According to HSEsol, GaAlBP₃ [Imm2] has a calculated band gap of 1.40 eV. According to SCAN, ScTiCu₄In₂ [P4/mmm] has an energy of formation of -0.31 eV per atom. At the SevenNet-0 (machine-learned potential) level, In₃GaAl₂Sb₆ [Pmm2] shows a shear modulus (Hill average) of 13.31 GPa, a Young's modulus (Hill average) of 35.97 GPa, a Poisson's ratio (Hill average) of 0.351, a Vickers hardness (empirical estimate) of 2.010 GPa, a longitudinal speed of sound in a polycrystal of 3.417 km/s and a transverse speed of sound in a polycrystal of 1.635 km/s. At the r2SCAN meta-GGA level, Au3NbTe4 [P-43m] (-2% biaxial strain in the (110) plane) shows a density of 8.218 g/cm³, a mean distance to the nearest neighbour of 2.705 Å, a shortest distance from Nb to its first shell of neighbours of 2.725 Å, a longest distance from Nb to its first shell of neighbours of 2.725 Å and a strain normal to the (110) plane of 1.506 %. According to r2SCAN meta-GGA, HfTaNbC₃ [P3m1] (biaxially strained by -1.2% in the (11-20) plane) has an electron-phonon coupling constant λ of 0.625 and an electrons' mean free path at 300 K of 5.427 nm. According to SOGGA, Rb₂PtSe₂ [Immm] (remark: without LO-TO splitting) has a top optical phonon of 224 cm⁻¹. At the GGA-PBEsol level, Cd2HfSnO6 [R3] (+1.5% biaxial strain in the (0001) plane) shows a static permittivity of 24.3. According to rVV10, Y₂InSbTe₆ [Cm] has a volume of 34.7 Å³ per atom. At the AM05 level, Hf₃ZnAl₂ [P4/mmm] shows a volume of 17.9 Å³ per atom. According to AM05, ScHf3Ti2 [Amm2] (remark: doubtful: it includes the strain energy of another functional's geometry) has an energy of formation of 0.04 eV per atom. According to r2SCAN meta-GGA, VNi₂Si₂ [I4/mmm] has a net moment of 0.22 μB per atom. At the DSH level, Cd₂Zn₂SeS₃ [C2] (cell parameters taken from Mg₂Zn₂SeS₃) shows a calculated band gap of 3.04 eV. At the GGA-PBEsol level, Ti3Pt [Pm-3n] (at 3 GPa) shows a volume of 15.2 Å³ per atom. Measurements on Ti3Pt (Pm-3n) at ambient pressure find a volume of 15.91 Å³/atom (diffraction). According to GGA-PBEsol, TaTi₄C₅ [I4/m] (remark: without LO-TO splitting) has a top optical phonon of 707 cm⁻¹. At the r2SCAN meta-GGA level, MgSc₂HfO₆ [R3] (remark: doubtful) shows a hole mass (harmonic mean over directions) of 5.669 m_e. According to r2SCAN meta-GGA, Li₂PtH₆ [Fm-3m] (biaxially strained by +3.6% in the (001) plane) has a volume of 8.7 Å³ per atom.